BaCd4La (F-43m), -0.75% uniaxial strain along [001] by PBEsol => density 7.553 g/cm³, mean distance to the nearest neighbour 3.196 Å, shortest distance from La to its first shell of neighbours 3.549 Å, longest distance from La to its first shell of neighbours 3.728 Å, mean transverse strain 0.214 %
Sn₂Ge₂SSe₃ (Pm, monoclinic), biaxially strained by +1.5% in the (001) plane by r²SCAN => calculated band gap 1.20 eV
In2GaAlN4 (P3m1) by PBEsol => calculated band gap 0.46 eV
Cu2AuAg (Pmm2) by PBEsol => density of states within about 0.2 eV of the Fermi level 0.320 states/eV per atom, mean Fermi velocity 9.288 10⁵ m/s
InGaSSe (P-3m1, trigonal), biaxially strained by +2.4% in the (0001) plane by PBE+D3(BJ) => strain normal to the (0001) plane -1.584 %
Mg8S7Se (P3m1) by r²SCAN => calculated band gap 3.45 eV
LiZn (I4₁/amd, tetragonal) by PBE => density of states within about 0.4 eV of the Fermi level 0.305 states/eV per atom
InGaAlN₃ (P3m1, trigonal), biaxially strained by +0.75% in the (0001) plane by PBEsol => volume 12.5 Å³/atom
WMo3N4 (P63mc), +2% biaxial strain in the (0001) plane, other dimensions held by r²SCAN => mean distance to the nearest neighbour 2.155 Å, shortest distance from Mo to its first shell of neighbours 2.185 Å, longest distance from Mo to its first shell of neighbours 2.258 Å
hcp metallic silver, biaxially strained by +0.75% in the (11-20) plane by SevenNet-0 (machine-learned potential) => volume 18.2 Å³/atom; vs experiment: unstrained Ag (P63/mmc): volume 17.81 Å³/atom (diffraction)
KFe₂S₆ (Fd-3m, cubic), pressure: 4 GPa by PBE (remark: not the ground state) => volume 19.0 Å³/atom
hexagonal gallium mononitride by PET-OMAD-S+D3(BJ) (machine-learned potential) (remark: without LO-TO splitting) => highest zone-center phonon frequency 690 cm-1; vs experiment: highest zone-centre phonon 692 cm⁻¹ (300 K, inelastic x-ray scattering)